Calculated properties

In the lab, Nd2Zr2O7 (Fd-3m) shows a formation enthalpy of -4122 kJ/mol (298 K). With optB86b-vdW, we obtain for neodymium zirconate (Fd-3m, No. 227) a formation enthalpy of -3.6 eV per atom.
In the lab, PdSn2 (I41/acd) shows a volume of 21.37 Å³/atom (diffraction). With r2SCAN+rVV10, we obtain for alpha-PdSn2 a mean atomic volume of 22 Å³/atom.
In the lab, LiMgVO4 (Cmcm) shows a band gap of 3.43 eV (powder, UV-Vis diffuse reflectance). Calculations on LiMgVO4 (Cmcm, No. 63) with PBE0 yield a calculated E_g^dir of 6.17 eV.
In experiments on InSb2S4Cl (C2/m), the volume is 24.32 Å³/atom (293 K, diffraction). With HSEsol, we obtain for InSb2S4Cl (C2/m) a mean atomic volume of 24 Å³/atom.
Calculations on Ca2Mg5Si8O22(OH)2 (C2/m) with r2SCAN0 yield a lattice constant a of 9.801 Å, a lattice parameter b of 17.943 Å, a c of 5.253 Å and a ∠(a, c) of 104.70 deg.
Experimentally, AgI (F-43m) has a band gap of 2.8 eV (zincblende). With PBE+D3, we obtain for AgI (F-43m) a calculated E_g^dir of 1.34 eV.
With LC-ωPBE, we obtain for epsilon-tellurium tetraiodide (on the r2SCAN+rVV10 structure) a calculated E_g^dir of 6.39 eV.
Calculations on Na2CdGe2Se6 (Cc, No. 9) (on the r2SCAN+rVV10 structure) with G0W0 from r2SCAN yield a calculated E_g^dir of 3.04 eV.
Calculations on rock salt strontium telluride (Fm-3m, No. 225) with r2SCAN+rVV10 yield a formation enthalpy of -2.0 eV per atom.
As measured, BaMn2Sb2 (I4/mmm) has a = 4.397, c = 14.33 Å (tetragonal ThCr2Si2-type, single crystal, 300 K, single-crystal XRD). Calculations on BaMn2Sb2 (I4/mmm) with BLYP yield a lattice constant a of 4.464 Å and a c of 14.631 Å.
In the lab, MgWO4 (P2/c) shows a volume of 11.00 Å³/atom (diffraction). With r2SCAN, at 300 K with vibrations, we obtain for wolframite-type magnesium tungsten oxide a mean atomic volume of 11 Å³/atom.
Calculations on ZrPt (Cmcm, No. 63) with r2SCAN+rVV10 yield an atomization energy per atom of 7.24 eV per atom.
Measurements on Ca12Al14O33 (I-43d) find a band gap of 7.0 eV (stoichiometric insulating C12A7, approximate). Calculations on C12A7 (I-4, No. 82) (on the r2SCAN structure) with r2SCANh yield a calculated E_g of 3.0 eV.
Calculations on BaHgS2 (Pmc21, No. 26) with revPBE yield a formation enthalpy of -1.1 eV per atom.
Experiment gives TlBiTe2 (R-3m) a = 4.527 Å (X-ray diffraction). Calculations on thallium bismuth telluride (R-3m, No. 166) with HSE06 yield a lattice constant a of 4.537 Å and a c of 23.758 Å.
With revPBE, we obtain for hexagonal copper monosulfide a total magnetic moment per atom of 0.0 μ_B/atom.
Experiment gives Ba2YCu4O8 (Cmmm) a volume of 13.47 Å³/atom (diffraction). Calculations on Y-124 (Y-124) with r2SCANh yield a mean atomic volume of 13 Å³/atom.
Calculations on B33 HfPt (Cmcm, No. 63) with revTPSS yield a lattice constant a of 3.323 Å, a lattice parameter b of 10.246 Å and a c of 4.292 Å.
Calculations on Heusler Pd2ZrIn with HSEsol yield a formation enthalpy of -0.9 eV per atom.
Calculations on wolframite-type manganese molybdate with r2SCANh yield a spin moment per Mn atom of 4.09 μB.
Calculations on Er211 (Pnma, No. 62) with HSE06 (remark: 4f levels left out) yield a calculated E_g of 3.8 eV.
Calculations on MnP-type iridium monosilicide (Pnma, No. 62) with PBE+D3 yield a total magnetic moment per atom of 0.0 μ_B/atom.
Calculations on inverse Heusler Fe2CoGa with PBE yield a spin moment per Fe atom of 2.56 μB and a spin moment per Co atom of 1.15 μB.
When CuGeO3 (Pmma) is measured, the volume is 11.98 Å³/atom (diffraction). With LDA, we obtain for orthorhombic copper germanate a mean atomic volume of 11 Å³/atom.